DFT results

## ZnO
DFT-PBE results
energy of formation: -1.4 eV per atom
experimental value: formation enthalpy -83.17 kcal/mol (powder, 298 K, inactive, BET 0.5 m2/g)

## CdHgZnS3 (#156)
MACE-MPA-0 (machine-learned potential) results
elastic constant C44: 15.08 GPa
Poisson's ratio (Hill average): 0.349
longitudinal speed of sound in a polycrystal: 3.796 km/s
transverse speed of sound in a polycrystal: 1.829 km/s
elastic Debye temperature: 210.8 K

## Fe2RhCo (#123)
DFT-PBEsol results
longitudinal speed of sound in a polycrystal: 6.069 km/s
transverse speed of sound in a polycrystal: 3.125 km/s
elastic Debye temperature: 453.8 K

## Ir2Pt2GeSi3 (#6), substitutional arsenic impurity at the silicon site (AsSi) (site 2 of 3), 16.7% As
SCAN results
density of states within about 0.4 eV of the Fermi level: 0.175 states/eV per atom

## alpha-Si3N4, substitutional carbon impurity at the nitrogen site (CN) (site 3 of 4), 1 in 16
DFT (r2SCAN) results
remark: doubtful: it includes the strain energy of another functional's geometry
substitution energy: 3.7 eV

## CsRb5O2Br2 (#139)
DFT-PBE results
energy of formation: -1.3 eV per atom

## Mo2S2SeTe (#8)
HSE06@PBE results
calculated smallest direct gap: 1.780 eV

## TiSi3O8 (P3m1)
DFT-PBEsol results
lattice constant a: 5.377 Å
lattice constant c: 8.968 Å
density: 1.924 g/cm³
mean distance to the nearest neighbour: 1.628 Å
mean distance from Si to its 4 nearest neighbours: 1.620 Å

## CoNi2Si6 (#164), (10-10) face, 9.8 Å film
DFT (r2SCAN) results
remark: doubtful
density of states within about 0.2 eV of the Fermi level: 0.273 states/eV per atom

## L10 CoPt (#123)
WC results
density of states within about 0.2 eV of the Fermi level: 1.152 states/eV per atom
mean Fermi velocity: 3.700 10⁵ m/s
spin polarisation near the Fermi level: -63.77 %
largest spin moment on one atom: 1.923 μB
experimental value: ordered moment 1.7 μB (for Co, on a powder)

## Ta2Si (I4/mcm), (101) surface, 7.8 Å film
DFT-PBEsol results
density of states within about 0.2 eV of the Fermi level: 0.801 states/eV per atom

## Mo2S3Se (#156), neutral sulfur interstitial (S_{i}), 24-atom cell
PBE+D3(BJ) results
largest shift of a host atom: 1.503 Å

## WMoSe2S2 (P3m1), As substituting for Se (next to 3 W), 1 in 8
DFT-PBEsol results
remark: doubtful: it includes the strain energy of another functional's geometry
substitution energy: 1.5 eV

## YAuSn (P63mc), Cd substituting for Au, 8.33% Cd
DFT (r2SCAN) results
density of states within about 0.4 eV of the Fermi level: 0.251 states/eV per atom

## Pb2NiWO6 (#225)
DFT-PBEsol results
volume: 12 Å³ per atom

## RuSeTe (#31)
hybrid DFT (HSE06) results
calculated band gap: 1.3 eV

## C15 ScAl2 (Fd-3m), neutral Al-on-Sc antisite, 24-atom cell, Sc-rich
WC results
remark: doubtful: it includes the strain energy of another functional's geometry
defect formation energy: 2.5 eV

## Tl2Ga2Se3Te (#160), substitutional antimony impurity at the selenium site (SbSe) (site 3 of 3), 16.7% Sb
DFT (LDA) results
calculated gap between filled and empty levels: 0.000 eV

## Zr5Bi3As (#193)
DFT-PBE results
lattice constant a: 8.809 Å
lattice constant c: 6.085 Å

## zincblende CdO, (110) face, 14.6 Å film
DFT-PBE results
calculated smallest direct gap: 0.356 eV
experimental value: bulk CdO (rocksalt, Fm-3m): smallest direct gap 2.3 eV (optical band gap)

## TaMoS4 (P-6m2), P substituting for S (next to 3 Mo), 1 in 36
PBE+D3(BJ) results
density of states within about 0.4 eV of the Fermi level: 0.379 states/eV per atom

## Cd3HgTe4 (R3m), Sb substituting for Te (site 4 of 4), 1 in 16
AM05 results
remark: doubtful
net spin moment of the cell: 0.449 μB
largest spin moment on one atom: 0.121 μB

## AgInBi (#44), (100) face, 4.8 Å film
DFT-PBEsol results
mean distance to the nearest neighbour: 2.967 Å
distance between the film's outermost nuclei: 3.384 Å
shortest distance between two atoms: 2.689 Å

## B11 TiAg (#129), substitutional indium impurity at the silver site (InAg), 25% In
DFT (r2SCAN) results
density of states within about 0.4 eV of the Fermi level: 0.604 states/eV per atom

## 1T-Sc2CCl2, 2D sheet, 2 layers
HSEsol results
ionization potential: 6.4 eV

## Be3CdS3Se (R3m)
DFT (r2SCAN) results
calculated smallest direct gap: 1.455 eV

## Fe3PtPdNi (#38), (010) face, 5.5 Å film
DFT-PBEsol results
work function: 4.9 eV

## In2AlSb2As (P3m1), (11-20) surface, 6.6 Å film
DFT-PBEsol results
mean distance to the nearest neighbour: 2.655 Å
distance between the film's outermost nuclei: 5.222 Å
shortest distance between two atoms: 2.619 Å

## VCoSi (#62), (100) face, 8.9 Å film
DFT-PBEsol results
density of states within about 0.2 eV of the Fermi level: 0.810 states/eV per atom

## ScGe2SbTe5 (#156), substitutional zirconium impurity at the scandium site (ZrSc), 1 in 4
rev-vdW-DF2 results
substitution energy: 1.1 eV

## Be4TeSe3 (P-43m)
DFT-PBEsol results
mean electronic relative permittivity: 6.535
long-wavelength refractive index (mean over directions): 2.556
birefringence (extraordinary less ordinary index): 0.000

## In3Sn (I4/mmm)
DFT-PBE results
remark: doubtful: the cell and its end members may not have kept one structure
energy of mixing from In and Sn in the I4/mmm structure: 3.476 meV/atom